Simulation summary

We ran GGA-PBEsol on Fe2CoNiPd4P4 (space group I-42m) (+2.25% shear strain between [100] and [001]) and found that its density of states within about 0.4 eV of the Fermi level is 0.398 states/eV per atom, its energy relative to the unstrained cell is 0.982 meV/atom and its shear stress is 1.162 GPa.

When RbK2OCl (space group P4/mbm) is calculated with r²SCAN, the onset of strong absorption (10 per μm) is 4.216 eV, the reflectance at 589 nm is 6.847 %, the refractive index at 589 nm is 1.703, the extinction coefficient at 589 nm is 0.083, the refractive index at 193 nm is 1.651 and the extinction coefficient at 193 nm is 0.368.

We ran GGA-PBEsol on AlGa3La (space group I4mm) and found that its volume is 20.2 Å³/atom.

We ran optB88-vdW on Cu2MgGeS2Te2 (space group Fmm2) (remark: doubtful: it includes the strain energy of another functional's geometry) and found that its formation energy is -0.47 eV/atom.

We ran TPSS on AuTa (space group Pmmn) and found that its density of states within about 0.2 eV of the Fermi level is 0.479 states/eV per atom and its mean Fermi velocity is 4.342 10⁵ m/s.

When BN (space group P-6m2) (+1.5% [0001] uniaxial strain, lateral dimensions fixed) is calculated with r²SCAN+rVV10, the mean distance to the nearest neighbour is 1.444 Å, the shortest distance from B to its first shell of neighbours is 1.444 Å and the longest distance from B to its first shell of neighbours is 1.444 Å.

We ran HSE06 on Mn2OsSn (space group F-43m) and found that its lowest optical phonon at the zone centre (negative if imaginary) is 126.0 cm⁻¹.

When CdGaSbSe (space group R3m) is calculated with r²SCAN, the volume is 28.8 Å³/atom.

When Hf2Pt2Se7Te (space group P3m1) (under 8 GPa pressure) is calculated with vdW-DF3-opt1, the volume is 20.4 Å³/atom.

We ran GGA-PBEsol on Pb4SSeTe2 (space group R3m) (under 3 GPa pressure) and found that its lowest optical phonon at the zone centre (negative if imaginary) is 43.31 cm⁻¹.

When orthorhombic MgN2Si (+1.2% [100] uniaxial strain) is calculated with GGA-PBEsol, the static dielectric constant is 8.8. In experiments on unstrained MgN2Si (Pna21), the static permittivity is 9.5 (powder).

We ran SOGGA on Ru3TaTiW (space group P3m1) and found that its formation energy is -0.21 eV/atom.

We ran EAM (force field) on AgCoTi4 (space group P4/mmm) (remark: doubtful: it relaxed to a cell whose proportions differ from the given one's by over 8%; without LO-TO splitting) and found that its highest zone-center phonon frequency is 285 cm-1.

When Be2CdSe5Zn2 (space group R3m) is calculated with SevenNet-l3i5 (machine-learned potential), the formation energy is -0.68 eV/atom.

We ran r²SCAN on TiSi2-type Al2Ru (+1% equibiaxial strain in (100)) and found that its volume is 14.0 Å³/atom.

When LaLi2NaP2 (space group P-3m1) is calculated with GGA-PBEsol, the elastic constant C13 is 26.11 GPa, the elastic constant C33 is 83.21 GPa, the elastic constant C44 is 49.06 GPa, the Poisson's ratio (Hill average) is 0.173, the longitudinal speed of sound in a polycrystal is 5.657 km/s and the transverse speed of sound in a polycrystal is 3.558 km/s.

We ran GGA-PBEsol on NbSe2 (space group P63/mmc) and found that its volume is 23.7 Å³/atom. As measured, it has a volume of 21.44 Å³/atom (diffraction).

We ran vdW-DF2 on AuMg2Ni (space group Fm-3m) and found that its formation energy is -0.43 eV/atom.

We ran r²SCAN+D3(BJ) on HfZrSe10 (space group Amm2) and found that its highest zone-centre vibration of the computed cell is 308.2 cm⁻¹ and its energy of mixing from ZrSe5 and HfSe5 in the Cmcm structure is 0.071 meV/atom.

We ran r²SCAN on Ag3S2Se2V (space group Cmm2) (in the unit cell of Na3VS2Se2) (remark: doubtful) and found that its mean electronic relative permittivity is 3.708 and its long-wavelength refractive index (mean over directions) is 1.925.

When CrNaS4Ti (space group Cm) (under 5 GPa pressure) is calculated with r²SCAN (remark: without LO-TO splitting), the highest zone-center phonon frequency is 414 cm-1.

We ran rMS-RPBEl on trigonal BaSi2 and found that its density of states within about 0.2 eV of the Fermi level is 0.271 states/eV per atom and its mean Fermi velocity is 5.628 10⁵ m/s.

We ran PBEsol+DMFT on CaNiSn (space group P4/nmm) and found that its largest lasting moment of a d shell in the paramagnet is 0.091 μB, its largest instantaneous moment of a d shell is 0.947 μB and its mass enhancement of the quasiparticles is 1.212.

When Ag3SbO4 (space group P-43n) is calculated with GGA-PBEsol, the lattice constant a is 6.204 Å, the density is 7.083 g/cm³, the mean distance to the nearest neighbour is 2.072 Å and the mean distance from Ag to its 4 nearest neighbours is 2.323 Å.

We ran PBE0-1/3 on C3Ge2Zr (space group Imm2) (remark: without LO-TO splitting) and found that its highest zone-center phonon frequency is 749 cm-1.

We ran LDA on Ta3Te (space group Pm-3n) and found that its lowest optical phonon at the zone centre (negative if imaginary) is 91.83 cm⁻¹.

We ran GGA-PBEsol on AgAl2B6 (space group P6/mmm) and found that its phonon-limited resistivity at 300 K is 13.3 μΩ cm.

We ran GGA-PBEsol on CaAgCuSi2 (space group I-4m2) (at 1.5 GPa) and found that its calculated band gap is 0.00 eV.

When C5GeSi4 (space group Imm2) is calculated with PET-OMat-S (machine-learned potential), the formation energy is -0.14 eV/atom.

We ran r²SCAN on BBaO3 (space group P1) (under 1.5 GPa pressure) and found that its static dielectric constant is 8.5.

When Al2B4Hf3 (space group R32) is calculated with HSE06, the volume is 12.4 Å³/atom.

We ran PET-OMat-S (machine-learned potential) on SeTe7Zn8 (space group P3m1) and found that its volume is 28.8 Å³/atom.